Simulation summary

PBE run on Pb3ZrTi2O9 (P4mm) finished: unit cell dimension a = 3.924 Å, length of lattice vector c = 13.99 Å, mass density = 7.341 g/cm³, nearest-neighbor distance averaged over all atoms = 2.038 Å, minimum first-shell distance around Zr = 1.934 Å, d_max from Zr to its first coordination shell = 2.073 Å
PBE run on MoNbN2 (P-6m2), -0.8% uniaxial deformation along [0001] finished: unit cell dimension a = 2.962 Å, length of lattice vector c = 5.458 Å, mass density = 8.684 g/cm³, nearest-neighbor distance averaged over all atoms = 2.180 Å, minimum first-shell distance around Mo = 2.173 Å, d_max from Mo to its first coordination shell = 2.173 Å
PBEsol run on FePt3 (P4/mmm), -1.6% uniaxial deformation along [001] finished: unit cell dimension a = 3.891 Å, length of lattice vector c = 3.764 Å, mass density = 18.68 g/cm³, nearest-neighbor distance averaged over all atoms = 2.707 Å, minimum first-shell distance around Pt = 2.707 Å, d_max from Pt to its first coordination shell = 2.751 Å [observed: unstrained FePt3 (isoferroplatinum, Pm-3m): density = 18.42 g/cm³ (calculated from X-ray cell)]
PBE+D3(BJ) run on TlGaSeTe (P3m1) finished: unit cell dimension a = 4.094 Å, length of lattice vector c = 16.59 Å, mass density = 6.630 g/cm³, nearest-neighbor distance averaged over all atoms = 2.663 Å, minimum first-shell distance around Tl = 2.622 Å, d_max from Tl to its first coordination shell = 2.859 Å
PBE run on NiAs-type TiTe finished: unit cell dimension a = 3.672 Å, length of lattice vector c = 7.275 Å, mass density = 6.858 g/cm³, nearest-neighbor distance averaged over all atoms = 2.794 Å, min. NN distance for Ti = 2.794 Å [observed: a = 3.834, c = 6.39 Å (diffraction)]
r2SCAN run on IrPt3Si4 (Pm), -1.2% equibiaxial strain in (010) finished: unit cell dimension a = 5.445 Å, b-axis length = 3.644 Å, length of lattice vector c = 5.917 Å, mass density = 12.59 g/cm³, nearest-neighbor distance averaged over all atoms = 2.403 Å, minimum first-shell distance around Ir = 2.395 Å
r2SCAN run on CoPt2NiSi4 (Pm) finished: unit cell dimension a = 5.279 Å, b-axis length = 3.454 Å, length of lattice vector c = 5.866 Å, mass density = 9.627 g/cm³, nearest-neighbor distance averaged over all atoms = 2.319 Å, β (conventional cell) = 90.50 °
PBE run on calcite-type ScBO3, +3.6% equibiaxial strain in (0001) finished: unit cell dimension a = 4.963 Å, length of lattice vector c = 14.91 Å, mass density = 3.250 g/cm³, nearest-neighbor distance averaged over all atoms = 1.557 Å, minimum first-shell distance around B = 1.401 Å, d_max from B to its first coordination shell = 1.401 Å [observed: unstrained ScBO3 (calcite, R-3c): a = 4.748, c = 15.262 Å, density = 3.47 g/cm³ (X-ray)]
PBEsol run on Zn2TiSnO6 (R3), +0.5% uniaxial deformation along [0001] finished: unit cell dimension a = 5.183 Å, length of lattice vector c = 13.89 Å, mass density = 6.064 g/cm³, nearest-neighbor distance averaged over all atoms = 1.954 Å, minimum first-shell distance around Zn = 1.966 Å, d_max from Zn to its first coordination shell = 2.237 Å
PBEsol run on ordered Rb0.5Li0.5Au (P4/mmm), at p = 8 GPa finished: unit cell dimension a = 3.068 Å, length of lattice vector c = 7.764 Å, mass density = 11.05 g/cm³, nearest-neighbor distance averaged over all atoms = 2.719 Å, minimum first-shell distance around Au = 2.602 Å, d_max from Au to its first coordination shell = 2.874 Å
r2SCAN run on Ba3HfTi2O9 (Pmm2) finished: unit cell dimension a = 4.061 Å, b-axis length = 12.07 Å, length of lattice vector c = 4.132 Å, mass density = 6.806 g/cm³, nearest-neighbor distance averaged over all atoms = 2.124 Å, minimum first-shell distance around O = 1.835 Å
r2SCAN run on ordered Si0.5Ge0.25Sn0.25 (P3m1) finished: unit cell dimension a = 4.074 Å, length of lattice vector c = 13.46 Å, mass density = 4.250 g/cm³, nearest-neighbor distance averaged over all atoms = 2.469 Å, minimum first-shell distance around Ge = 2.444 Å, d_max from Ge to its first coordination shell = 2.562 Å
PBEsol run on LuNbO4 (P-4m2) finished: unit cell dimension a = 3.536 Å, length of lattice vector c = 5.306 Å, mass density = 8.305 g/cm³, nearest-neighbor distance averaged over all atoms = 2.065 Å
PBE run on ScGaAl2O6 (R3), +1.5% equibiaxial strain in (0001) finished: unit cell dimension a = 5.076 Å, length of lattice vector c = 13.54 Å, mass density = 4.362 g/cm³, nearest-neighbor distance averaged over all atoms = 1.935 Å, minimum first-shell distance around Ga = 1.960 Å, d_max from Ga to its first coordination shell = 2.181 Å
PBEsol run on Y2TaNbO8 (C2), -0.75% equibiaxial strain in (100) finished: unit cell dimension a = 6.951 Å, b-axis length = 10.82 Å, length of lattice vector c = 5.009 Å, mass density = 6.708 g/cm³, nearest-neighbor distance averaged over all atoms = 1.958 Å, minimum first-shell distance around O = 1.849 Å
PBEsol run on Sn2ZrTiO6 (R3m) finished: unit cell dimension a = 5.711 Å, length of lattice vector c = 14.18 Å, mass density = 5.877 g/cm³, nearest-neighbor distance averaged over all atoms = 2.001 Å